DFT results

Compound; Space group; Case; Theory; Result; experimental value
cubic PbZr3Ba4O12; Im-3m; -; HSE06 hybrid DFT; E_f -3.0 eV per atom; -
rhombohedral Cd4MgSeTe4; R3m; -; DFT (PBEsol); E_f -0.5 eV per atom; -
trigonal FeRbO6Cl; P312; -; PBE0; mean atomic volume 13 Å^3/atom; -
tetragonal Al3Ru2Ta; P4mm; -; rSCAN; calculated electronic band gap 0.0 eV; -
SrCaIn4O8; F-43m; -; DFT (PBEsol); K_0 127 GPa; -
triclinic Hg3CdMgO5; P1; -; HSE06 hybrid DFT; calculated electronic band gap 1.8 eV; -
Sb4Se4I3Cl; Cm; -; rVV10; E_f -0.5 eV per atom; -
tetragonal ZnAgLi2; P4/mmm; at 6 GPa; PET-OMat-S (machine-learned potential); lowest zone-centre optic mode frequency (negative when imaginary) 113.5 cm⁻¹; -
trigonal MoZr4HfN6; P3m1; -; r2SCAN+SOC; mean atomic volume 12 Å^3/atom; -
ScPt6In; P4/mmm; -; DFT (PBEsol); calculated electronic band gap 0.0 eV; -
rhombohedral Al3PtLa2; R-3m; at 2 GPa; r2SCAN+SOC; mean atomic volume 21 Å^3/atom; -
orthorhombic TiLi2O3; Cmmm; -; TM; mean atomic volume 9 Å^3/atom; TiLi2O3 (C2/c): volume = 8.86 Å³/atom (diffraction)
monoclinic AgCu2Gd3O6; C2/m; -; optB88-vdW+U; net magnetic moment μ 1.8 μ_B/atom; -
AsS2; C2/m; -; r2SCAN+D3(BJ); calculated lowest direct bandgap 1.311 eV; -
rhombohedral BiYLu2O6; R3; on the lattice of Lu2BiSbO6; DFT (PBEsol); static ε_r 38; -
rhombohedral Y6PO12; R-3; -; DFT (PBEsol); calculated electronic band gap 0.0 eV; -
rhombohedral Cu4RbP3; R-3m; -; r2SCAN meta-GGA; "mass density 5.023 g/cc; ⟨d_NN⟩ 2.413 Å; a-axis length 3.841 Å; unit-cell parameter c 33.57 Å; average distance from the Rb site to its 6 nearest neighbors 3.378 Å"; -
rhombohedral Nb3TaHf2N6; R32; -; r2SCAN meta-GGA; E_f -1.5 eV per atom; -
YScIn2N4; P4/mmm; -; revM11; calculated electronic band gap 5.7 eV; -
rhombohedral YOBr; R-3m; on the lattice of YOCl; HSE06+D3; calculated electronic band gap 4.9 eV; -
cubic Cu2YMg; Fm-3m; -; DFT-LDA; E_f -0.2 eV per atom; -
Ca2CdO3; P-3m1; -; MACE-MPA-0 (machine-learned potential); E_f -2.5 eV per atom; -
monoclinic LaRb3Cl6; C2/m; -; DFT (PBEsol); mean atomic volume 36 Å^3/atom; -
trigonal Au3CsSe2; P-3m1; -; HSE06 hybrid DFT; "mass density 7.092 g/cc; ⟨d_NN⟩ 2.692 Å; a-axis length 6.431 Å; unit-cell parameter c 5.763 Å; average distance from the Se site to its 3 nearest neighbors 2.444 Å"; a = 6.281 Å (single crystal, single-crystal diffraction)
SnSi2Ge4C; Pm; -; PET-MAD-S 1.6 (machine-learned potential); E_f 0.4 eV per atom; -
Ca2AgInTe4; I-42m; -; DFT (PBEsol); electron effective mass m* 0.18 mₑ; -
rhombohedral SnAl2MgO6; R3; -; EV93; "mean clamped-ion dielectric constant 3.461; directionally averaged long-wavelength refractive index 1.860; extraordinary minus ordinary refractive index -0.037"; -
rhombohedral Zn4HgS4Se; R3m; -; HISS; calculated electronic band gap 1.5 eV; -
rhombohedral La2Ca3; R-3m; at 8 GPa; r2SCAN meta-GGA; mean atomic volume 31 Å^3/atom; -
rhombohedral SnHfCd2O6; R3; -1.5% biaxial strain in the (0001) plane; DFT (PBEsol); mean atomic volume 12 Å^3/atom; -
monoclinic Cu2B2STe3; C2; -; r2SCAN meta-GGA; electron effective mass m* 0.40 mₑ; -
K3RbLi2Bi2; Pm; -; MACE-MPA-0 (machine-learned potential); "transverse wave speed c_T in a polycrystalline solid 1.388 km s⁻¹; elastic Debye temperature θ_D 136.5 K"; -